First-principles data

crystal & space group & case & functional & result & measured \\
\hline
cubic Br6 Ca1 Cs2 Zn1 & Fm-3m & (110) facet, 15.7 Å slab & DFT (LDA) & theoretical direct gap E_g,dir 2.494 eV & - \\
rhombohedral ordered PbTe₀.₅S₀.₅ & R-3m & (11-20) facet, 10.9 Å slab & DFT-HSE06 & theoretical E_g 0.63 eV & - \\
tetragonal Ca1 Li1 Sb1 & P4/nmm & point defect Se_{Sb}, +1% biaxial strain in the (001) plane (indexed on the ordered cell), 1 in 8 & DFT-PBEsol & lattice constant a 4.525 Å; length of lattice vector c 7.122 Å; average distance from the impurity site to the 9 nearest atoms 3.047 Å; relative change in volume per atom -1.117 % & - \\
rhombohedral ordered Cd₀.₅Zn₀.₅Te & R3m & (11-20) facet, 9.0 Å slab & PBEsol+D3(BJ) & CBM depth below vacuum 3.87 eV & - \\
NbSiC2 & P63mc & N substituting for C (next to 1 Nb and 3 Si), 1 in 16 & DFT-r2SCAN & lattice constant a 3.180 Å; length of lattice vector c 11.16 Å; average distance from the impurity site to the 4 nearest atoms 2.002 Å; relative change in volume per atom -0.609 % & - \\
Ge2SSe & Cm & (010) surface, 7.7 Å film & HSEsol & theoretical direct gap E_g,dir 1.347 eV & bulk Ge2SSe (alloy, Pnma): smallest direct gap 1.38 eV (polarised absorption and photoreflectance) \\
rhombohedral ordered GaP₀.₆As₀.₄ & R3m & (11-20) facet, 3.9 Å slab & DFT (LDA) & VBM depth below vacuum 5.52 eV & - \\
CuAu-ordered GaSb₀.₅As₀.₅ & P-4m2 & neutral point defect V_{Sb}, supercell of 32 atoms & vdW-DF & theoretical energy separation between the highest filled and lowest empty states 0.000 eV & - \\